{"compound": "TaVO4", "space_group": "I41md", "system": "transition: Curie", "method": "PBE+U linear response", "θ_CW (linear response) [K]": 122, "spin-wave bandwidth (linear response) [meV]": 69, "spin-wave stiffness D from linear response [meV Å²]": 22}
{"compound": "FeNiPt2", "space_group": "P4/mmm, No. 123", "system": "transition: Curie", "method": "r2SCAN linear response", "θ_CW (linear response) [K]": 430}
{"compound": "Pb3W2Tc2O13", "space_group": "P1, No. 1", "system": "transition: Néel", "method": "r2SCAN linear response", "θ_CW (linear response) [K]": -271}
{"compound": "PbOs2O6", "space_group": "P-31m, No. 162", "system": "transition: Néel", "method": "r2SCAN linear response", "θ_CW (linear response) [K]": -1048, "spin-wave bandwidth (linear response) [meV]": 216, "magnon velocity v_m calculated by the linear-response method [km/s]": 77.5}
{"compound": "SrMnIrO6", "space_group": "P-31c, No. 163", "system": "transition: Néel", "method": "r2SCAN linear response", "θ_CW (linear response) [K]": -632, "spin-wave bandwidth (linear response) [meV]": 100, "magnon velocity v_m calculated by the linear-response method [km/s]": 30.7}
{"compound": "CsCoO2", "space_group": "Cmce, No. 64", "system": "transition: Néel", "method": "r2SCAN linear response", "θ_CW (linear response) [K]": -145, "spin-wave bandwidth (linear response) [meV]": 217, "magnon velocity v_m calculated by the linear-response method [km/s]": 40.6}
{"compound": "yavapaiite-type BaMo(PO4)2", "observed": "Curie-Weiss temperature = -111 K (give or take 11, from the magnetic susceptibility, on a polycrystal)", "method": "r2SCAN linear response", "θ_CW (linear response) [K]": -11}
{"compound": "NaFe4As4", "space_group": "P4mm", "system": "transition: Néel", "method": "r2SCAN linear response", "θ_CW (linear response) [K]": -2985, "spin-wave bandwidth (linear response) [meV]": 291, "magnon velocity v_m calculated by the linear-response method [km/s]": 65.3}